We ran DD-r²SCANH on BaZnO2 (space group P3121) (-3.6% uniaxial strain along [0001]) and found that its calculated smallest direct gap is 5.194 eV.
When Cd2GeSiP4 (space group I-4, tetragonal) (on the lattice of Cd2GeSiAs4) is calculated with WC, the calculated smallest direct gap is 0.504 eV.
When Ba2AsPS6 (space group R3) is calculated with mBEEF, the calculated smallest direct gap is 2.167 eV.
We ran M08-SO on LiTiRuSb (space group F-43m) and found that its calculated smallest direct gap is 4.514 eV.
We ran r²SCAN on SnSiO4 (space group P-42_1m, tetragonal) and found that its calculated smallest direct gap is 2.906 eV.
We ran HSE on rhombohedral BN (+1% uniaxial strain along [11-20]) and found that its calculated smallest direct gap is 6.096 eV. In experiments on BN (hexagonal (layered), P63/mmc), the smallest direct gap is 6.42 eV (film, 300 K, photocurrent excitation spectroscopy).
When In4NP3 (space group P-4m2, tetragonal) is calculated with evGW@r²SCAN, the calculated smallest direct gap is 0.396 eV.
We ran DD-r²SCANH on CaMgO2 (space group P4/nmm, tetragonal) and found that its calculated smallest direct gap is 6.243 eV.
When GeSiO4 (space group I41md) (+2% uniaxial strain along [110]) is calculated with AM05, the calculated smallest direct gap is 2.946 eV.
When Al2GaP3 (space group R3) is calculated with LC-ωPBE, the calculated smallest direct gap is 7.443 eV.
When PbHfO3 (space group R3m, rhombohedral) (-2.25% biaxial strain in the (0001) plane, other dimensions held) is calculated with DFT-LDA, the calculated smallest direct gap is 2.744 eV. In the lab, unstrained PbHfO3 (perovskite, Pbam) shows a band gap of 3.4 eV (optical measurement).
We ran N12-SX on half-Heusler TiPtGe (space group F-43m) (+3% biaxial strain in the (110) plane) and found that its calculated smallest direct gap is 2.299 eV.
We ran HSE on ZnCdSn2P3As (space group P1, triclinic) (+1% biaxial strain in the (001) plane) and found that its calculated smallest direct gap is 1.064 eV, its energy relative to the unstrained cell is 1.429 meV/atom and its mean in-plane stress, positive in tension is 0.914 GPa.
We ran mBEEF on Ba2SrCaC4O12 (space group Pm, monoclinic) and found that its calculated smallest direct gap is 5.561 eV.
We ran r²SCAN+D3(BJ)-ATM on In5P2As2Sb (space group Cm, monoclinic) and found that its calculated smallest direct gap is 0.222 eV.
When Ba4RhAsBrCl (space group P2/m, monoclinic) (+1% uniaxial strain along [010]) is calculated with HSE, the calculated smallest direct gap is 1.477 eV.
We ran GGA-PBEsol on TlAlPAs (space group Cm) (on the lattice of InAlPAs) and found that its calculated smallest direct gap is 0.344 eV.
We ran HSE12 on CdMg3Se4 (space group Pmm2, orthorhombic) and found that its calculated smallest direct gap is 3.247 eV.
When CdN6 (space group C2, monoclinic) is calculated with rVV10, the calculated smallest direct gap is 2.355 eV.
We ran r²SCAN on CuPS3 (space group P4_2/mnm, tetragonal) (+1.2% uniaxial strain along [001]) and found that its calculated smallest direct gap is 1.495 eV. Measurements on unstrained CuPS3 (P42/mnm) find a band gap of 2.2 eV (298 K, UV-vis diffuse reflectance).
When SrAl4O7 (space group C2/c, monoclinic) is calculated with PBEsol+D3(BJ), the calculated smallest direct gap is 3.779 eV. In experiments on SrAl4O7 (C2/c), the optical gap is 5.11 eV (powder, doped with 15% Dy3+, combustion synthesis, UV absorption).
We ran AM05 on MgGa2GeO6 (space group R3) and found that its calculated smallest direct gap is 3.360 eV.
We ran HSE06+D3 on F (space group C2/m, monoclinic) (at 1.5 GPa) and found that its calculated smallest direct gap is 5.889 eV.
When Na2HgS2 (space group I4/mmm, tetragonal) is calculated with N12, the calculated smallest direct gap is 2.003 eV.
When Na2InScS4 (space group P-3m1) is calculated with HSE, the calculated smallest direct gap is 3.162 eV, the hole mass (harmonic mean over directions) is 0.595 m_e, the shear modulus (Hill average) is 27.39 GPa, the Young's modulus (Hill average) is 70.27 GPa, the elastic constant C11 is 115.6 GPa and the elastic constant C12 is 35.50 GPa.
When BiGaSb2S6 (space group R3m, rhombohedral) (on the lattice of BiInSb2S6) is calculated with r²SCAN+D3(BJ)-ATM, the calculated smallest direct gap is 0.810 eV.
When InAlTe3 (space group Cc, monoclinic) is calculated with HSE, the calculated smallest direct gap is 1.841 eV.
We ran DSH on InAl3Ga3P4Sb3 (space group Cm, monoclinic) (-1.5% biaxial strain in the (001) plane) and found that its calculated smallest direct gap is 0.932 eV.
We ran LAK on Ge2BiInTe5 (space group Cm, monoclinic) and found that its calculated smallest direct gap is 0.600 eV.
We ran r²SCAN0 on chalcopyrite CuGaSe2 (space group I-42d) (at 4 GPa) and found that its calculated smallest direct gap is 2.491 eV. When CuGaSe2 (I-42d) at ambient pressure is measured, the band gap is 1.68 eV (bulk).
We ran r²SCAN+D3(BJ) on BaMgB2O5 (space group C2, monoclinic) (-1% biaxial strain in the (100) plane) and found that its calculated smallest direct gap is 5.480 eV.
We ran DD-RSH-CAM on Cs2AuBr (space group P4/mmm, tetragonal) and found that its calculated smallest direct gap is 3.893 eV.